GGA-PBE predicts that ordered Hf₀.₅Zr₀.₅GeO₄ (Pmmm, #47) has a lowest ω_opt(Γ) (< 0 if imaginary) of 41.84 cm-1.

GGA-PBE gives chalcopyrite CdSiP₂ (keeping the CdSiAs₂ lattice) an average electron effective mass of 0.08 mₑ.

r²SCAN predicts that AgCuNiSn (R3m) has a calculated band-gap energy of 0.00 eV.

GGA-PBEsol predicts that SrMgSe₂ (R3̄m, #166) (+1.5% (0001) biaxial strain, out-of-plane dimension fixed) has a ΔE vs. the undeformed cell of 4.046 meV atom⁻¹ and a ⟨σ∥⟩ (tension positive) of 1.757 GPa.

GGA-PBE gives AlNbO₄ (Imm2, #44) (remark: doubtful) a harmonic mean of the directional hole effective masses of 1.705 mₑ.

PET-OMat-S (machine-learned potential) predicts that SiC (P3m1, #156) (biaxially strained by +1.5% in the (0001) plane) has a ΔE vs. the undeformed cell of 8.118 meV atom⁻¹ and a ⟨σ∥⟩ (tension positive) of 8.001 GPa.

GGA-PBE predicts that LiFeHf₂O₆ (R3, #146) (remark: doubtful) has an average electron effective mass of 4.34 mₑ.

DFT-LDA gives PtNi₃Al₄ (R3, #146) an E_f of -0.78 eV/atom.

PW91 gives Cs₄BiTaCl₁₂ (R3̄m, #166) (biaxially strained by +0.5% in the (0001) plane) (remark: doubtful) an average electron effective mass of 4.88 mₑ.

r²SCAN gives a nanosheet of CdF₂ (in-plane εxx = εyy = +3%) (remark: doubtful) a harmonic mean of the directional hole effective masses of 2.520 mₑ.

r²SCAN gives marcasite-type RuSb₂ (remark: doubtful: the gap is so narrow that the bands may be crossed or inverted) a calculated band-gap energy of 0.14 eV. Experiment gives it a band gap of 0.29 eV (marcasite, single crystal, electrical resistivity).

GGA-PBE gives In3AlN4 (C2/m) a mean bond length between the In site and its 6 nearest neighbours of 2.330 Å.

GGA-PBEsol gives InN (biaxially strained by -1.5% in the (0001) plane) an a-axis length of 3.478 Å, a c-axis length of 5.771 Å, a density of 7.077 g/cc, a nearest-neighbor distance averaged over all atoms of 2.138 Å, a min. N–1NN distance of 2.138 Å and a maximum first-shell N–neighbour separation r_max of 2.152 Å. When unstrained InN (P63mc) is measured, a = 3.533, c = 5.693 Å (300 K) and the density is 6.88 g/cm³.

DFT-LDA predicts that WMoS2Se2 (Pm) (remark: doubtful) has an average electron effective mass of 0.54 mₑ.

PBE+SOC gives B2NSb (P3m1) (+2% biaxial strain in the (0001) plane) a density of states at the Fermi level of 0.228 states/eV per atom.

r²SCAN gives PbCaTi2O6 (P4/mmm) (at 8 GPa) an average volume per atom of 11.4 Å³/atom.

GGA-PBE gives Ge2SiN4 (I-42d) (-1.5% uniaxial strain along [100]) a c-axis length of 6.693 Å, a density of 4.990 g/cc, a nearest-neighbor distance averaged over all atoms of 1.782 Å, a min. Ge–1NN distance of 1.861 Å, a maximum first-shell Ge–neighbour separation r_max of 1.863 Å and an average transverse strain of 0.522 %.

PET-MAD-S 1.6 (machine-learned potential) predicts that Ga4As3P (Cm) (-3% biaxial strain in the (001) plane) has a ΔE vs. the undeformed cell of 17.72 meV atom⁻¹ and a ⟨σ∥⟩ (tension positive) of -4.431 GPa.

PBE+D2 gives AgAlSi2N4 (I-4) a harmonic mean of the directional hole effective masses of 1.055 mₑ.

GGA-PBE gives ScGaAl2O6 (R3) a static dielectric constant ε0 of 15.1.

r²SCAN gives K3CoGe2O7 (C2/c) a net magnetic moment μ of 0.31 μB per atom.

GGA-PBEsol gives tetragonal WSi2 (I4/mmm) (remark: without LO-TO splitting) a highest Γ-point phonon frequency of 445 cm-1. When WSi2 (I4/mmm) is measured, the highest zone-centre phonon is 450 cm⁻¹ (film, Raman scattering).

GGA-PBEsol gives Ba₂Mn₂Sb₂O (P6₃/mmc, #194) (remark: not the ground state) an average volume per atom of 26.2 Å³/atom. Experimentally, it has a volume of 27.50 Å³/atom (diffraction).

revPBE gives Y3InC (Pm-3m) an average volume per atom of 24.2 Å³/atom.